1. L21 Ni2HfAl: HSE06, corrected for spin-orbit coupling formation energy per atom -0.64 eV per atom; vs experimental value: formation enthalpy = -232.8 kJ/mol (high-temperature direct synthesis calorimetry)
2. hcp CrH: PBE+U (remark: in its own antiferromagnetic order) net magnetization 0.00 μ_B/atom
3. Rb4Ge(P2Se6)2 in No. 29: revPBE (remark: it relaxed far from the starting structure) formation energy per atom -0.55 eV per atom
4. spinel Co3S4: r²SCAN0 a-axis lattice constant 9.569 Å; vs experimental value: a = 9.399 Å (cubic)
5. C15 HfV2 in Fd-3m: r²SCAN+rVV10 compression modulus 122 GPa; vs experimental value: bulk modulus = 117 GPa (sound velocity)
6. α-CoI2: rVV10 (remark: in its own antiferromagnetic order) net magnetization 0.00 μ_B/atom
7. Lu5Ge3 in No. 193: GGA-PBEsol average volume per atom 22.1 Å³ per atom
8. zinc-blende BeS in F-43m: RPBE calculated band gap Eg 3.32 eV; vs experimental value: band gap = 5.5 eV
9. SrO2 in I4/mmm: rVV10 formation energy per atom -2.12 eV per atom; vs experimental value: formation enthalpy = -641.42 kJ/mol (298 K)
10. KY(TeO3)2 in No. 62: r²SCAN, corrected for spin-orbit coupling formation energy per atom -2.03 eV per atom
11. EuRu4Sb12 in Im-3: r²SCAN+D3 formation energy per atom -0.38 eV per atom
12. Li2ZnGe in No. 216: GGA-PBE formation energy per atom -0.33 eV per atom
13. rhombohedral TiF3: BEEF-vdW net magnetization 0.25 μ_B/atom
14. SnP2S6 in No. 146: SCAN a-axis lattice constant 6.049 Å, cell length c 20.055 Å; vs experimental value: a = 5.999, c = 19.424 Å (layered rhombohedral R3, hexagonal setting)
15. VCl3 in R-3: PET-OMat (a learned potential that was trained on PBE), at its own relaxed structure and not DFT's formation energy per atom -1.25 eV per atom; vs experimental value: formation enthalpy = -580.7 kJ/mol (298 K)
16. NdVO4 in No. 141: r²SCAN0 average volume per atom 14.3 Å³ per atom; vs experimental value: volume = 14.39 Å³/atom (diffraction)
17. gupeiite (Fe3Si): optB86b-vdW net magnetization 1.24 μ_B/atom; vs experimental value: saturation moment per atom = 1.15 μB (D0_3, polycrystal, 300 K, MPMS magnetometry)
18. CeOs4P12 in Im-3: vdW-DF-cx calculated minimum direct band gap 0.24 eV; vs experimental value: optical gap = 0.3 eV (filled skutterudite, optical)
19. RbBiGeS4 in No. 14: RPBE (remark: it relaxed far from the starting structure) a-axis lattice constant 6.953 Å, cell parameter along the b axis 7.567 Å, cell length c 18.785 Å, ∠(a, c) 106.41 °
20. orthorhombic LiInS2, geometry: r2SCAN: CAM-B3LYP calculated band gap Eg 6.01 eV; vs experimental value: band gap = 3.6 eV
21. fcc Pb: MS2 a-axis lattice constant 4.914 Å; vs experimental value: a = 4.95 Å (fcc (A1), 293 K, 99.99% purity, X-ray diffraction)
22. γ'-MoC: revTPSS compression modulus 348 GPa
23. defect chalcopyrite HgGa2Se4 in No. 82: HSE formation energy per atom -0.62 eV per atom
24. Eu9MgB20O41S2 in No. 176: LDA formation energy per atom -3.00 eV per atom